{"compound": "HfSiC2", "space_group": "P6_3mc", "system": "at 5 GPa", "method": "PBEsol", "remark": "without LO-TO splitting", "ω_max(Γ) [cm⁻¹]": 864}
{"compound": "Ca2PtO4", "space_group": "Cmmm", "method": "PBEsol", "remark": "without LO-TO splitting", "ω_max(Γ) [cm⁻¹]": 538}
{"compound": "In2Al2P3As", "space_group": "P-4m2", "system": "+1.5% uniaxial strain along [110]", "method": "PBEsol", "remark": "without LO-TO splitting", "ω_max(Γ) [cm⁻¹]": 408}
{"compound": "Ga2Sb4N3As3", "space_group": "Pmm2", "system": "with the lattice vectors of Ga2Al4N3As3", "method": "PET-OMAD-S (machine-learned potential)", "remark": "without LO-TO splitting", "ω_max(Γ) [cm⁻¹]": 628}
{"compound": "Ti4LiCu", "space_group": "Cmmm", "system": "with the lattice vectors of Zr4LiCu", "method": "PET-OMat-S (machine-learned potential)", "remark": "without LO-TO splitting", "ω_max(Γ) [cm⁻¹]": 337}
{"compound": "Cu2AlBS4", "space_group": "I-4", "system": "biaxial ε_∥ = -0.8%, (001) plane", "method": "SevenNet-0 (machine-learned potential)", "remark": "without LO-TO splitting", "ω_max(Γ) [cm⁻¹]": 552}
{"compound": "P", "space_group": "R-3m", "expt.": "P (orthorhombic A17 black phosphorus, Cmce): highest zone-centre phonon = 467 cm⁻¹ (Raman)", "method": "HSE06+D3", "remark": "without LO-TO splitting", "ω_max(Γ) [cm⁻¹]": 633}
{"compound": "CaSnO3", "space_group": "Cmcm", "system": "+2% uniaxial strain along [100]", "method": "PBEsol", "remark": "without LO-TO splitting", "ω_max(Γ) [cm⁻¹]": 666}
{"compound": "ScGe", "space_group": "Cmcm", "system": "biaxial ε_∥ = +0.8%, (001) plane", "method": "PET-MAD-S 1.6 (machine-learned potential)", "remark": "without LO-TO splitting", "ω_max(Γ) [cm⁻¹]": 261}
{"compound": "Al2BiSbTe4", "space_group": "P2/m", "system": "at 3 GPa", "method": "PBEsol", "remark": "without LO-TO splitting", "ω_max(Γ) [cm⁻¹]": 272}
{"compound": "KSnH", "space_group": "Ama2", "method": "r²SCAN", "remark": "without LO-TO splitting", "ω_max(Γ) [cm⁻¹]": 1530}
{"compound": "Mo3Co2Ni", "space_group": "P-6m2", "system": "on the lattice of Mo3Ru2Ni", "method": "SevenNet-0 (machine-learned potential)", "remark": "without LO-TO splitting", "ω_max(Γ) [cm⁻¹]": 218}
{"compound": "WPtCuZn", "space_group": "F-43m", "method": "r²SCAN", "remark": "without LO-TO splitting", "ω_max(Γ) [cm⁻¹]": 179}
{"compound": "Al6WO12", "space_group": "R-3", "method": "r²SCAN", "remark": "without LO-TO splitting", "ω_max(Γ) [cm⁻¹]": 901}
{"compound": "Ta2Si", "space_group": "P-3m1", "method": "rVV10", "remark": "without LO-TO splitting", "ω_max(Γ) [cm⁻¹]": 410}
{"compound": "SnGeSi2O8", "space_group": "Cmm2", "method": "PBEsol", "remark": "without LO-TO splitting", "ω_max(Γ) [cm⁻¹]": 864}
{"compound": "NbZr2", "space_group": "P6/mmm", "system": "with the lattice vectors of HfZr2", "method": "HSE06", "remark": "without LO-TO splitting", "ω_max(Γ) [cm⁻¹]": 146}
{"compound": "ZrAlGa2", "space_group": "P4/mmm", "system": "with the lattice vectors of ZrZnGa2", "method": "HSE06", "remark": "without LO-TO splitting", "ω_max(Γ) [cm⁻¹]": 304}
{"compound": "C40 CrSi2", "system": "biaxial ε_∥ = -2%, (0001) plane", "expt.": "CrSi2 (P6222): highest zone-centre phonon = 456 cm⁻¹ (the highest Raman-active mode, at 295 K, by Raman spectroscopy, on a single crystal)", "method": "r²SCAN", "remark": "without LO-TO splitting", "ω_max(Γ) [cm⁻¹]": 510}
{"compound": "AlB2N3", "space_group": "Cmc2_1", "system": "at 8 GPa", "method": "r²SCAN", "remark": "without LO-TO splitting", "ω_max(Γ) [cm⁻¹]": 1153}
{"compound": "Cd4HgSeTe4", "space_group": "I-4", "system": "+2.4% strain along [110], no Poisson relaxation", "method": "r²SCAN", "remark": "without LO-TO splitting", "ω_max(Γ) [cm⁻¹]": 164}
{"compound": "NaLiH4O2BrI", "space_group": "Pm", "system": "at 4 GPa", "method": "r²SCAN", "remark": "without LO-TO splitting", "ω_max(Γ) [cm⁻¹]": 3527}
{"compound": "Lu3AgO6", "space_group": "P-1", "method": "r²SCAN", "remark": "without LO-TO splitting", "ω_max(Γ) [cm⁻¹]": 624}
{"compound": "Zr2WN", "space_group": "P6_3/mmc", "method": "PET-OMAD-S (machine-learned potential)", "remark": "without LO-TO splitting", "ω_max(Γ) [cm⁻¹]": 552}
{"compound": "Y3Te2Se", "space_group": "P-3m1", "method": "PET-OMat-S (machine-learned potential)", "remark": "without LO-TO splitting", "ω_max(Γ) [cm⁻¹]": 197}
{"compound": "Ca2SnTe3", "space_group": "P-3m1", "method": "PBEsol", "remark": "without LO-TO splitting", "ω_max(Γ) [cm⁻¹]": 215}
{"compound": "Ti2Cu3", "space_group": "C2/m", "system": "on the lattice of Ti2Pd3", "method": "EAM (force field)", "remark": "without LO-TO splitting", "ω_max(Γ) [cm⁻¹]": 232}
{"compound": "Sn4SiGe5", "space_group": "R3m", "system": "at 2 GPa", "method": "r²SCAN", "remark": "without LO-TO splitting", "ω_max(Γ) [cm⁻¹]": 379}
{"compound": "B2 MnPd", "space_group": "Pm-3m", "method": "PBEsol", "remark": "not the ground state; without LO-TO splitting", "ω_max(Γ) [cm⁻¹]": 210}
{"compound": "Na5CuO2Te", "space_group": "P4/mmm", "method": "PET-MAD-S 1.6 (machine-learned potential)", "remark": "without LO-TO splitting", "ω_max(Γ) [cm⁻¹]": 633}
{"compound": "Sn2Zn3Te5", "space_group": "I-4m2", "method": "r²SCAN", "remark": "without LO-TO splitting", "ω_max(Γ) [cm⁻¹]": 178}
{"compound": "Hf2WIn", "space_group": "P4/mmm", "method": "PBEsol", "remark": "without LO-TO splitting", "ω_max(Γ) [cm⁻¹]": 171}